{"compound": "FeTiO3", "space_group": "P1", "method": "r2SCAN+U", "mean atomic volume [Å^3/atom]": 10.6, "expt.": "FeTiO3 (R-3): volume 10.53 Å³/atom (diffraction)"}